First-principles data

At the PET-MAD (a learned potential that was trained on r2SCAN), at its own relaxed structure and not DFT's level, rock-salt caesium fluoride (space group Fm-3m) shows an E_f of -2.87 eV atom⁻¹. Measurements on it find a formation enthalpy of -131.7 kcal/mol (from solid metal and gaseous halogen).
At the r2SCAN+D4 level, γ-CuBr (space group F-43m) (remark: without LO-TO splitting) shows an ω_max(Γ) of 139 cm-1. In the lab, CuBr (F-43m) shows a highest zone-centre phonon of 138 cm⁻¹ (single crystal, 80 K, Raman).